Relaxed structures from a DFT study of Mn on Ti's site in BaTiO3 (P4mm)

They can include metastable forms and reference structures, such as a clean host or a free molecule. Learned potentials proposed many of the starting structures, and made any amorphous part.

A periodic cell (Ba12MnO36Ti11, charge +1, net moment 4 μB), relaxed in HSE06 with forces of up to 0.12 eV/Å left:
60
Lattice="-3.972 -7.944 -4.1134 3.972 -7.944 4.1134 -7.944 3.972 4.1134" pbc="T T T"
Ti -6.095 -5.992 -2.172
O -1.975 -11.885 -2.003
O -3.957 -9.914 -1.985
O -5.932 -7.913 -1.982
O -2.085 -7.71 -2.011
O -3.778 -6.015 -2.01
O -7.908 -5.949 -2.012
O -1.956 -3.958 -2.013
Ba -3.992 -7.958 0.004
Ba -7.979 -3.956 -0.024
Ba -3.969 -3.982 -0.027
O -1.982 -13.913 0.136
O -5.963 -9.924 0.149
O -1.975 -9.931 0.113
O -5.959 -5.952 0.132
O -1.96 -5.92 0.148
O -5.947 -1.993 0.127
O -1.97 -1.978 0.145
O -9.934 -5.96 0.158
Ti -6.039 -9.963 1.938
Ti -2.041 -9.963 1.923
Ti -6.015 -5.975 1.928
Ti -2.046 -5.993 1.94
Ti -5.931 -2.016 1.921
Ti -1.965 -2.02 1.933
Ti -9.96 -6.118 1.955
Mn -9.843 -1.91 1.962
O -5.935 -11.89 2.123
O -1.899 -11.942 2.11
O -7.903 -9.922 2.117
O -3.899 -9.946 2.095
O 0.054 -9.921 2.11
O -5.954 -7.904 2.106
O -1.96 -7.932 2.092
O 2.003 -7.935 2.109
O 0.044 -5.954 2.123
O -7.97 -5.907 2.11
O -3.939 -5.947 2.094
O -5.959 -3.96 2.107
O -1.97 -3.929 2.124
O -7.962 -1.98 2.089
O -3.992 -1.977 2.095
O -5.955 0.018 2.109
Ba -7.924 -11.908 4.089
Ba -7.933 -7.979 4.085
Ba -3.993 -7.964 4.063
Ba -0.027 -7.963 4.071
Ba -7.979 -3.966 4.059
Ba -3.992 -3.98 4.053
Ba -0.043 -3.993 4.087
Ba -7.959 -0.026 4.053
Ba -3.99 -0.032 4.062
O -1.992 -5.953 4.248
O -5.96 -5.948 4.243
O -5.907 -9.869 4.281
O -5.964 -1.996 4.263
Ti -6.024 -5.989 6.037
Ti -2.083 -5.992 6.048
Ti -6.032 -2.091 6.063
O -3.937 -5.942 6.217

A periodic cell (Ba12MnO36Ti11, charge +3), relaxed in DD-RSH-CAM with forces of up to 0.10 eV/Å left:
60
Lattice="-3.972 -7.944 -4.1134 3.972 -7.944 4.1134 -7.944 3.972 4.1134" pbc="T T T"
Ti -6.148 -5.996 -2.201
O -1.968 -11.926 -2.004
O -3.967 -9.922 -1.975
O -5.884 -7.86 -1.993
O -1.989 -7.736 -1.952
O -7.954 -5.976 -2.024
O -3.888 -5.887 -1.967
Mn -1.977 -5.808 -2.022
O -1.967 -4.002 -1.973
Ba -7.938 -3.97 -0.077
Ba -4.045 -7.983 0.042
Ba -3.98 -3.933 0.012
O -2.004 -13.909 0.128
O -5.978 -9.935 0.108
O -1.978 -9.917 0.091
O -1.985 -5.969 0.06
O -5.941 -1.977 0.133
O -1.954 -1.971 0.144
O -9.919 -5.9 0.243
O -5.985 -5.939 0.155
Ti -6.042 -9.969 1.872
Ti -2.039 -9.996 1.905
Ti -5.988 -5.974 1.925
Ti -2.027 -6.016 1.89
Ti -5.783 -1.976 1.922
Ti -1.888 -2.03 1.925
Ti -9.89 -6.15 2.012
O -5.947 -11.912 2.093
O -1.932 -11.927 2.089
O -7.897 -9.94 2.108
O -3.905 -9.947 2.078
O 0.056 -9.927 2.089
O 1.999 -7.958 2.093
O -5.946 -7.941 2.088
O -1.978 -7.899 2.061
O -7.956 -5.956 2.143
O 0.027 -5.964 2.072
O -3.957 -5.939 2.061
O -6.013 -3.915 2.111
O -1.971 -3.939 2.071
O -3.967 -1.958 2.08
O -8.012 -1.926 2.146
O -6.016 -0.039 2.122
Ba -3.988 -7.959 4.016
Ba -0.022 -7.954 4.027
Ba -3.987 -3.993 4.035
Ba -7.912 -7.98 4.062
Ba -7.903 -4.021 4.137
Ba -0.051 -4.01 4.058
Ba -7.921 0.029 4.128
Ba -3.98 -0.006 4.061
O -2.016 -5.971 4.24
O -5.938 -5.97 4.266
O -5.947 -1.997 4.269
O -5.946 -9.97 4.435
Ti -2.096 -5.962 6.014
Ti -6.008 -5.936 6.045
Ti -6.012 -2.06 6.043
O -3.941 -5.954 6.229
Ba -3.983 -3.98 8.159

A periodic cell (Ba12MnO36Ti11, charge +2, net moment 1 μB), relaxed in DD-RSH-CAM with forces of up to 0.13 eV/Å left:
60
Lattice="-3.972 -7.944 -4.1134 3.972 -7.944 4.1134 -7.944 3.972 4.1134" pbc="T T T"
Ti -6.033 -5.977 -2.194
O -1.976 -11.927 -2.003
O -3.941 -9.889 -2.001
O -5.939 -7.933 -2.009
O -1.991 -7.855 -2
O -7.886 -5.956 -2.027
O -3.852 -5.959 -1.989
O -1.965 -4.056 -2.006
Ba -7.95 -3.965 -0.066
Ba -4.024 -7.939 0.003
Ba -4.003 -3.98 -0.005
O -1.97 -13.899 0.133
O -5.971 -9.925 0.139
O -1.981 -9.934 0.136
O -1.981 -5.957 0.141
O -5.965 -1.984 0.138
O -1.949 -1.98 0.132
O -9.931 -5.982 0.163
O -5.966 -5.946 0.169
Ti -2.065 -9.973 1.923
Ti -6.04 -9.949 1.904
Ti -9.908 -6.133 1.943
Ti -5.96 -5.955 1.947
Ti -2.016 -5.991 1.923
Ti -5.904 -1.994 1.919
Ti -1.924 -1.993 1.908
Mn -9.927 -1.985 1.997
O -5.963 -11.909 2.111
O -1.963 -11.907 2.108
O 0.115 -9.983 2.117
O -7.917 -9.923 2.106
O -3.933 -9.927 2.091
O -5.968 -7.922 2.115
O -1.961 -7.925 2.104
O 2.006 -7.928 2.103
O -3.96 -5.953 2.098
O 0.041 -5.956 2.103
O -8.007 -5.905 2.123
O -5.972 -3.957 2.109
O -1.965 -3.937 2.098
O -8.042 -1.981 2.123
O -4.015 -1.979 2.079
O -5.967 0.007 2.106
Ba -3.98 -7.974 4.039
Ba -3.962 -3.96 4.024
Ba -3.958 -0.003 4.03
Ba -7.921 -11.882 4.082
Ba -7.931 -7.963 4.09
Ba -0.027 -7.947 4.079
Ba -7.951 -3.964 4.09
Ba -0.047 -3.989 4.087
Ba -7.932 -0.028 4.091
O -5.947 -9.93 4.323
O -2.004 -5.963 4.264
O -5.942 -5.929 4.26
O -5.963 -1.984 4.275
Ti -2.071 -5.987 6.046
Ti -5.983 -5.787 6.044
Ti -6.003 -1.99 6.049
O -3.976 -6 6.227

A periodic cell (Ba12MnO36Ti11, charge +1, net moment 4 μB), relaxed in DD-RSH-CAM with forces of up to 0.11 eV/Å left:
60
Lattice="-3.972 -7.944 -4.1134 3.972 -7.944 4.1134 -7.944 3.972 4.1134" pbc="T T T"
Ti -6.041 -5.994 -2.192
Mn -2.106 -5.97 -2.111
O -1.972 -11.844 -2.01
O -3.968 -9.911 -2.013
O -5.947 -7.927 -2.006
O -1.947 -7.815 -1.998
O -7.9 -5.966 -2.008
O -3.929 -5.945 -2.006
O -1.944 -3.976 -1.998
Ba -3.973 -7.944 -0.058
Ba -3.974 -3.992 -0.062
Ba -0.028 -7.981 0
Ba -7.974 -3.966 -0.045
Ba 0.001 -3.975 0.004
O -1.985 -13.899 0.132
O -5.958 -9.925 0.133
O -1.987 -9.92 0.142
O -1.999 -5.939 0.134
O -5.939 -1.98 0.145
O -1.959 -1.983 0.138
O -9.913 -5.951 0.154
O -5.961 -5.943 0.158
Ti -6.021 -9.971 1.905
Ti -2.057 -9.977 1.936
Ti -9.894 -6.035 1.947
Ti -5.99 -6.003 1.936
Ti -2.044 -5.99 1.924
Ti -5.789 -2.009 1.938
Ti -1.903 -2.011 1.922
O -5.939 -11.893 2.1
O -1.977 -11.89 2.104
O -7.897 -9.914 2.088
O -3.932 -9.919 2.11
O 0.068 -9.925 2.103
O -5.95 -7.906 2.098
O -1.972 -7.905 2.101
O 2.014 -7.902 2.1
O -7.939 -5.941 2.117
O -3.956 -5.933 2.106
O 0.044 -5.944 2.092
O -6.011 -3.904 2.124
O -1.967 -3.938 2.111
O -8.053 -1.97 2.118
O -3.973 -1.98 2.093
O -5.999 -0.022 2.123
Ba -3.995 -7.967 4.04
Ba -0.002 -7.947 4.044
Ba -7.914 -11.896 4.094
Ba -7.947 -7.984 4.089
Ba -3.981 -4.002 4.068
Ba -0.02 -3.997 4.071
Ba -3.971 -0.006 4.066
O -5.955 -1.981 4.247
O -5.984 -9.91 4.32
O -5.944 -5.965 4.264
O -1.988 -5.968 4.264
Ti -6.006 -2.07 6.043
Ti -6.009 -6.034 6.053
Ti -2.071 -5.992 6.051
O -3.925 -5.95 6.226
